DFT results

| Compound | Space group | System | Functional | Remark | Result | lab value |
|---|---|---|---|---|---|---|
| InAl2P3 | Imm2, no. 44 | - | r2SCAN | - | calculated direct band gap 1.977 eV | - |
| LaPdSn | P-62m | - | PBEsol | - | density of states within about 0.2 eV of the Fermi energy 0.295 states/eV per atom | - |
| MgH2O2 | - | freestanding sheet | rSCAN | - | E_vac − E_VBM 4.88 eV | - |
| KTiOTe | Pmm2 | -1% biaxial strain in the (010) plane | PBE | - | maximum distance from Ti to its first-shell neighbors 1.925 Å; perpendicular strain ε⊥ along the (010) normal 0.869 % | - |
| ZrIrCo5Ge6 | Cmm2, no. 35 | - | PBE | - | cell volume per atom 13.9 Å3/atom | - |
| ordered Na0.5Li0.5NbO3 | R3, no. 146 | - | PBE | - | formation energy per atom -2.57 eV atom⁻¹ | - |
| ordered W0.75Mo0.25O3 | P4/mmm, no. 123 | - | r2SCAN | - | cell volume per atom 13.8 Å3/atom | - |
| cubic tungsten(VI) oxide | - | -1% uniaxial strain along [110] | revPBE | - | calculated direct band gap 1.669 eV | unstrained WO3 (P21/c): smallest direct gap 3.5 eV (direct optical gap, photoelectrochemical) |
| ZrBrCl | P4/nmm | on the lattice of TiBrCl | PET-OMat-S (machine-learned potential) | without LO-TO splitting | highest optical phonon frequency at Γ 241 cm-1 | - |
| SnGe5Se2Te4 | Cm, no. 8 | - | PET-OMat-S (machine-learned potential) | - | compression modulus 30 GPa | - |
| TiHfCN | Cm, no. 8 | - | r2SCAN | - | calculated band gap Eg 0.00 eV | - |
| caesium cadmium bromide | P6_3/mmc, no. 194 | - | HSE06@PBE | - | calculated band gap Eg 3.96 eV | optical gap 4.1 eV (experimental value quoted from earlier work) |
| indium disilicate | C2/m, no. 12 | +2.4% uniaxial strain along [100], other dimensions held | PBE+D3 | doubtful | directional harmonic mean hole mass ⟨1/mh*⟩⁻¹ 2.536 mₑ | - |
| Zr2VRu3Si3 | Amm2 | -1% biaxial strain in the (001) plane | BLYP | - | calculated band gap Eg 0.00 eV | - |
| BaCuAlH6 | F-43m | - | PBEsol | - | formation energy per atom -0.18 eV atom⁻¹ | - |
| NiCo2B | Pnma, no. 62 | - | MACE-MPA-0 (machine-learned potential) | - | formation energy per atom -0.19 eV atom⁻¹ | - |
| PdAu4Cu3Sn4 | C2/m | at 6 GPa | LDA | - | density of states within about 0.4 eV of the Fermi energy 0.299 states/eV per atom | - |
| alpha-tin monoselenide | Pnma, no. 62 | +3.6% shear strain between [001] and [100] | GW (G0W0 from PBE) | doubtful | calculated band gap Eg 0.88 eV | unstrained SnSe (orthorhombic GeS type, Pnma): band gap 0.9 eV |
| sulphur | P3_221, no. 154 | - | PBEsol | doubtful | cell volume per atom 24.1 Å3/atom | S (Fddd): volume 25.76 Å³/atom (298 K, diffraction) |
| ordered Cs2Hf0.5Zr0.5I6 | R-3m, no. 166 | +1% biaxial strain in the (10-10) plane | PET-OMat-S (machine-learned potential) | - | energy difference ΔE with respect to the unstrained lattice 0.423 meV atom⁻¹; ⟨σ∥⟩ (tension positive) 0.135 GPa | - |
| BaSrZr2O6 | Cmmm | - | r2SCAN | - | mass per unit volume 5.766 g/cm³; average nearest-neighbor distance 2.228 Å; cell parameter a 8.286 Å; unit-cell parameter b 8.336 Å; unit-cell parameter c 4.198 Å; d_min(Zr–any atom) 2.088 Å | - |
| LaYGeI2 | - | freestanding sheet, +0.75% biaxial strain in its plane | PW91+SOC | - | calculated band gap Eg 0.32 eV | - |
| ordered Sc0.625Al0.375N | Pm, no. 6 | - | vdW-DF-C09 | - | calculated band gap Eg 0.41 eV | - |
| ordered Sn0.5Ge0.5Se0.125Te0.875 | Cm, no. 8 | -2.25% biaxial strain in the (100) plane | PBEsol | - | cell volume per atom 27.9 Å3/atom | - |
| silver aluminium telluride | Amm2, no. 38 | at 1 GPa | PBE+D3(BJ) | - | cell parameter a 3.891 Å; unit-cell parameter b 3.870 Å; unit-cell parameter c 13.47 Å; mass per unit volume 6.388 g/cm³; average nearest-neighbor distance 2.760 Å; d_min(Ag–first shell) 2.811 Å | - |
| SnMoO5 | Pmn2_1, no. 31 | - | PBE0@PBE | - | calculated band gap Eg 3.17 eV | - |
| hexagonal close-packed rubidium | - | - | PBEsol | - | compression modulus 3 GPa | Rb (phase not stated): bulk modulus 2.6 GPa (single crystal, 80 K, derived from single-crystal elastic constants) |
| ordered Si0.5Ge0.5 | P3m1, no. 156 | +1.5% biaxial strain in the (0001) plane, other dimensions held | PBEsol | - | wavenumber of the lowest-lying optical phonon at the Brillouin zone centre (negative if imaginary) 70.14 cm-1 | - |
| ZrTi3S8 | C222 | - | r2SCAN | - | cell volume per atom 21.1 Å3/atom | - |
| CePbGa2O6 | R32, no. 155 | -2.25% uniaxial strain along [0001] | HSE06 | - | calculated direct band gap 1.393 eV | - |
| HfNbN2 | C2/m, no. 12 | - | PBEsol | - | formation energy per atom -1.63 eV atom⁻¹ | - |
| TaMo2 | Fmmm, no. 69 | +0.75% biaxial strain in the (001) plane | PBE | - | cell volume per atom 16.7 Å3/atom | - |